AlPt5Fe4 (P4/mmm) by DFT-r2SCAN => atomic volume 14.0 Å³/atom
La2PmCuS5 (Cmc21) by DFT-r2SCAN => atomic volume 22.6 Å³/atom
RuZnCa2O6 (C2/m) by DFT-r2SCAN => atomic volume 11.5 Å³/atom
IrNiMnV (Pmmm) by DFT-r2SCAN => atomic volume 12.8 Å³/atom
BiZnBaSb (I4/mmm) by r²SCAN+rVV10 => atomic volume 30.8 Å³/atom
Eu4CeS5 (I4/mmm) by DFT-r2SCAN => atomic volume 25.0 Å³/atom
Pt2ScLa (R-3m) by DFT-r2SCAN => atomic volume 22.4 Å³/atom
Ta3Nb2Mo2 (R-3m) by DFT-r2SCAN => atomic volume 17.3 Å³/atom
ZnAuNb4C2 (P-6m2) by DFT-r2SCAN => atomic volume 14.8 Å³/atom
MgLa14Ca (P4/mmm) by DFT-r2SCAN => atomic volume 37.9 Å³/atom
AgAsS2 (C2/c) by DFT-r2SCAN => atomic volume 22.8 Å³/atom; vs lab value: AgAsS2 (R-3): volume = 21.44 Å³/atom (diffraction)
CrBa2O4 (Pnma) by r²SCAN+U => atomic volume 16.9 Å³/atom; vs lab value: CrBa2O4 (Pna21): volume = 16.76 Å³/atom (diffraction)
ZnCu2TeO6 (C2/c) by r²SCAN+U => atomic volume 12.6 Å³/atom
RuCa2N3 (Cmce) by DFT-r2SCAN => atomic volume 14.5 Å³/atom
NbCoCa2O6 (P2_1/m) by r²SCAN+U => atomic volume 11.6 Å³/atom
Pb2HgMg6 (P-62m) by DFT-r2SCAN => atomic volume 23.3 Å³/atom